Computed values

r2SCAN+rVV10 predicts that Rb6MgBr8 (Fm-3m, no. 225) has a volume per atom of 40.6 A^3/atom.
r²SCAN predicts that RhCuZn2 (I4/mmm, no. 139) has a volume per atom of 12.9 A^3/atom.
r2SCAN+rVV10 predicts that SnMo6Te6 (C2/m, no. 12) has a volume per atom of 26.3 A^3/atom.
r²SCAN gives ZrTi2As (Cmcm, no. 63) a volume per atom of 17.8 A^3/atom.
r2SCAN+U predicts that Li6CoBr6Cl2 (R-3m, no. 166) has a volume per atom of 20.7 A^3/atom.
r2SCAN+U gives BaCo2(AsO4)2 (R-3, no. 148) a volume per atom of 13.1 A^3/atom. In the lab, it shows a volume of 13.08 Å³/atom (293 K, diffraction).
r²SCAN gives Sr3Au2Al4 (C2/m) a volume per atom of 26.1 A^3/atom.
r²SCAN gives Ba5Pd2In (I4/mcm, no. 140) a volume per atom of 38.5 A^3/atom.
r²SCAN gives BaZr5N7 (Cmcm, no. 63) a volume per atom of 13.7 A^3/atom.
r²SCAN gives CaLa2In (P4/mmm, no. 123) a volume per atom of 33.0 A^3/atom.
r²SCAN gives Ti5V (Amm2, no. 38) a volume per atom of 17.0 A^3/atom.
r²SCAN gives SrPt6P2 (Pa-3, no. 205) a volume per atom of 17.2 A^3/atom. Experiment gives it a volume of 16.90 Å³/atom (296 K, diffraction).
r2SCAN+U predicts that MgMn5O7F (R3m, no. 160) has a volume per atom of 11.4 A^3/atom.
r²SCAN predicts that Y5Rh2Au (I4/mcm, no. 140) has a volume per atom of 24.3 A^3/atom.
r2SCAN+rVV10 gives TlPbRuCl6 (P-31c, no. 163) a volume per atom of 29.2 A^3/atom.
r2SCAN+rVV10 predicts that K8As2Po (Immm) has a volume per atom of 36.0 A^3/atom.
r²SCAN gives Sr2LaRuO6 (C2/m, no. 12) a volume per atom of 14.7 A^3/atom.
r²SCAN gives ScZrCr4 (I-4m2, no. 119) a volume per atom of 17.2 A^3/atom.
r²SCAN predicts that beta-LiPb (Pm-3m, no. 221) has a volume per atom of 22.2 A^3/atom. As measured, it has a volume of 21.84 Å³/atom (diffraction).
r²SCAN predicts that Tl2PbRuF8 (P2/m) has a volume per atom of 17.8 A^3/atom.
r2SCAN+U predicts that K2NpW3O12 (R-3m) has a volume per atom of 16.4 A^3/atom.
r2SCAN+U gives K2PuHfO6 (Fm-3m, no. 225) a volume per atom of 14.3 A^3/atom.
r²SCAN predicts that CsTaTeO6 (P312, no. 149) has a volume per atom of 18.3 A^3/atom.
r²SCAN predicts that LiBeB14 (Imma, no. 74) has a volume per atom of 7.4 A^3/atom.
r²SCAN predicts that LiPtGa2 (Fm-3m, no. 225) has a volume per atom of 14.2 A^3/atom. When LiPtGa2 (Fm-3m) is measured, the volume is 13.87 Å³/atom (diffraction).
r2SCAN+rVV10 gives RbTl2HCl4 (Fmm2, no. 42) a volume per atom of 31.9 A^3/atom.
r2SCAN+U gives Li4Ni3SnO8 (C2/m, no. 12) a volume per atom of 9.1 A^3/atom.
r2SCAN+rVV10 gives RbPaTe2 (R-3m) a volume per atom of 37.1 A^3/atom.
r²SCAN gives CaGa2 (Imma) a volume per atom of 20.9 A^3/atom.
r²SCAN gives La8Sn2Ge (C2/m, no. 12) a volume per atom of 32.4 A^3/atom.
r2SCAN+rVV10 predicts that Ag3AuTe2 (Ibam, no. 72) has a volume per atom of 24.5 A^3/atom. Experiment gives Ag3AuTe2 (I4132) a volume of 23.37 Å³/atom (diffraction).
r2SCAN+rVV10 predicts that Rb2MnSiTe4 (I-42m, no. 121) has a volume per atom of 33.8 A^3/atom.